DFT results

formula; symmetry; system; method; remark; ionization energy [eV]; observed
β-MgCl2; P-3m1; 2D form, 3 layers; PBE0; -; 9.41; -
Sb2STe2; R3m; 2D form, 3 layers; r2SCAN+D3(BJ); doubtful; 3.87; -
MoS2; -; neutral missing Mo atom in a sheet, 36-atom cell; HSE06@PBE; -; 6.16; -
Al2CS (11-20); R3m; 6.9 Å film; DFT-PBEsol; -; 4.89; -
HfTiO4 (100); I-4m2; 7.8 Å film; PBEsol+U; -; 6.73; -
NbSiC2; P63mc; (10-10) surface, 5.5 Å film; r2SCAN+rVV10; -; 5.21; -
W2MoS5Se; Cm; 2D form, 2 layers; r2SCAN+D3(BJ); doubtful; 5.14; -
t-HfO2 (100); -; 7.2 Å film; revPBE; -; 5.80; -
In2CS (11-20); R3m; 5.8 Å film; DFT-PBE; -; 4.75; -
thortveitite (Sc2Si2O7); -; (110) slab, 10.2 Å film; DFT-PBE; -; 7.32; -
In3P2As (11-20); P3m1; 4.2 Å film; DFT-r2SCAN; -; 5.52; -
baddeleyite TiO2 (001); -; 7.5 Å film; DFT-PBE; -; 7.64; TiO2 (P42/mnm): ionisation energy 7.57 eV (single crystal, (001) face, UPS work function plus XPS valence-band edge)
BiSbSeTe2; C2/m; 2D form, 1 layer; PBE+D3(BJ); -; 5.11; -
FePtGeSi (100); P21; 4.7 Å film; DFT-PBE; doubtful; 4.84; -
Au2WS4; P-42m; 2D form, 2 layers; DFT-PBE; -; 4.96; -
GeSi5; P3m1; (11-20) surface, 7.7 Å film, hydrogen-capped; DFT (LDA); -; 4.61; -
3C-AlN (110); -; 4.6 Å film; r2SCAN+rVV10; -; 5.33; AlN (P63mc): ionisation energy 9.5 eV (air-exposed epitaxial film, unchanged after sputter and anneal, synchrotron ARUPS)
InP; -; (110) film, about 12 Å thick, with N for the outermost P; DFT-PBE; -; 4.54; -
InAlZnO4 (11-20); R3m; 8.2 Å film; HSEsol; -; 7.10; -
InGaAlP3 (010); Imm2; 4.0 Å film; DFT-PBEsol; -; 5.53; -
InI (100); Cmcm; 7.1 Å film; PBE0@PBE; -; 5.89; -
double perovskite Sr2ZnWO6 (010); P21/c; 8.4 Å film; DFT-r2SCAN; -; 6.05; -
Zn3S2Se (100); Imm2; 5.8 Å film; PBE0@PBE; -; 7.04; -
GaAlN2 (11-20); P3m1; 9.4 Å film; DFT-PBE; doubtful: the cell isn't fully relaxed; 5.81; -